DFT results

monoclinic GaAgSeTe (Cc)
functional: GGA-PBEsol
theoretical density: 5.913 g/cm³
mean nearest-neighbour distance: 2.528 angstrom
lattice parameter a: 8.618 angstrom
lattice parameter b: 8.619 angstrom
c: 7.149 angstrom
β angle of the conventional unit cell: 125.6 degrees

In2AlP3 (P-3m1), P3m1 order with 17% unlike pairs
functional: GGA-PBE
theoretical density: 4.947 g/cm³
mean nearest-neighbour distance: 2.665 angstrom
lattice parameter a: 3.816 angstrom
c: 18.61 angstrom

cubic Hg2O (Pn-3m)
functional: GGA-PBEsol
theoretical density: 10.15 g/cm³
mean nearest-neighbour distance: 2.229 angstrom
lattice parameter a: 5.148 angstrom
avg. NN distance at the Hg site (2 neighbors): 2.229 angstrom

trigonal InF3 (P-3m1)
functional: GGA-PBEsol
remark: doubtful
theoretical density: 5.539 g/cm³
mean nearest-neighbour distance: 2.159 angstrom
lattice parameter a: 3.787 angstrom
c: 4.148 angstrom
avg. NN distance at the In site (8 neighbors): 2.201 angstrom
lab value: InF3 (hexagonal, R-3c): density = 4.39 g/cm³ (298 K)

orthorhombic HCrO2 (Pmn21)
functional: r²SCAN
remark: not the ground state
theoretical density: 4.505 g/cm³
mean nearest-neighbour distance: 1.379 angstrom
lattice parameter a: 2.980 angstrom
lattice parameter b: 4.322 angstrom
c: 4.865 angstrom
shortest Cr–X distance (X any atom): 1.967 angstrom
lab value: a = 2.957 Å (diffraction, on the paper's own axes); HCrO2 (bracewellite, Pnma): density = 4.286 g/cm³ (X-ray density)

hexagonal TiNbTaN3 (P-62c)
functional: GGA-PBEsol
theoretical density: 9.278 g/cm³
mean nearest-neighbour distance: 2.063 angstrom
lattice parameter a: 5.142 angstrom
c: 5.686 angstrom

tetragonal GeS2 (P42/mnm)
functional: GGA-PBEsol
theoretical density: 3.885 g/cm³
mean nearest-neighbour distance: 2.346 angstrom
lattice parameter a: 5.788 angstrom
c: 3.490 angstrom
avg. NN distance at the Ge site (6 neighbors): 2.405 angstrom
lab value: GeS2 (orthorhombic, Fdd2): density = 2.94 g/cm³ (single crystal)

trigonal Pb2TaCGe2 (P3m1)
functional: GGA-PBE
theoretical density: 9.135 g/cm³
mean nearest-neighbour distance: 2.508 angstrom
lattice parameter a: 3.363 angstrom
c: 13.97 angstrom
first-shell ⟨d⟩ at the Ta site: 1.935 angstrom

Hf8C3N3 (Cm), Cm order with 50% unlike pairs
functional: r²SCAN
theoretical density: 13.11 g/cm³
mean nearest-neighbour distance: 2.236 angstrom
lattice parameter a: 10.27 angstrom
lattice parameter b: 4.546 angstrom
c: 9.138 angstrom
β angle of the conventional unit cell: 116.5 degrees

trigonal MoReS2Se2 (P3m1)
functional: PBE+D3(BJ)
theoretical density: 7.677 g/cm³
mean nearest-neighbour distance: 2.437 angstrom
lattice parameter a: 3.184 angstrom
c: 12.42 angstrom
avg. NN distance at the Re site (6 neighbors): 2.469 angstrom

trigonal Sn2CuAg (P3m1)
functional: GGA-PBEsol
theoretical density: 8.381 g/cm³
mean nearest-neighbour distance: 2.648 angstrom
lattice parameter a: 4.207 angstrom
avg. NN distance at the Ag site (8 neighbors): 2.801 angstrom

monoclinic Sn3Zn3Pt4 (P2/m)
functional: GGA-PBE
theoretical density: 11.67 g/cm³
mean nearest-neighbour distance: 2.634 angstrom
lattice parameter a: 5.485 angstrom
lattice parameter b: 4.486 angstrom
c: 7.705 angstrom
β angle of the conventional unit cell: 90.08 degrees

LiGaSe2 (P-4m2), Pm order with 67% unlike pairs
functional: GGA-PBEsol
theoretical density: 4.234 g/cm³
mean nearest-neighbour distance: 2.451 angstrom
lab value: LiGaSe2 (Pna21): density = 4.24 g/cm³ (single crystal, calculated from X-ray cell)

tetragonal TiZrSr2O6 (P4/mmm)
functional: GGA-PBEsol
theoretical density: 5.246 g/cm³
mean nearest-neighbour distance: 2.134 angstrom
lattice parameter a: 4.030 angstrom
c: 7.998 angstrom
avg. NN distance at the Ti site (6 neighbors): 1.981 angstrom

hexagonal WN (P63mc)
functional: GGA-PBEsol
theoretical density: 16.42 g/cm³
mean nearest-neighbour distance: 2.155 angstrom
lattice parameter a: 5.675 angstrom
c: 5.740 angstrom
avg. NN distance at the W site (6 neighbors): 2.180 angstrom
lab value: WN (phase not stated): density = 15940 kg/m³

trigonal ordered Ga0.375Al0.625As (P3m1), P3m1 chemical order, 38% hetero-pairs
functional: r²SCAN
theoretical density: 4.288 g/cm³
mean nearest-neighbour distance: 2.454 angstrom
lattice parameter a: 4.001 angstrom
c: 26.35 angstrom